Simulation summary

## TaCoPtAl5 (Pmm2)
SOGGA11 results
remark: without LO-TO splitting
highest Γ-point phonon frequency: 368 cm⁻¹

## HgCd3S3Te (R3m)
LDA results
calculated band gap: 0.00 eV

## Nb3Ru2Mo3 (Immm)
r2SCAN results
average volume per atom: 16.0 Å³/atom

## KrF2 (I4/mmm), at 4 GPa
HSEsol+SOC results
calculated band gap: 4.51 eV

## HgIn2S4 (I-4)
PBEsol results
θD from the mean sound velocity: 196.0 K

## VF3 (C2/m)
r²SCAN+D3(BJ) results
average F-site bond length (2 nearest neighbors): 1.949 Å

## LiCu2F4 (Fd-3m)
LDA results
average volume per atom: 10.8 Å³/atom

## cubic BaFeO3 (Pm-3m), +2.4% uniaxial strain along [001]
LDA results
net spin moment: 0.71 μB/atom
experiment: unstrained BaFeO3 (cubic perovskite, Pm-3m): saturation moment per atom 0.7 μB (powder, in a saturating field, magnetisation)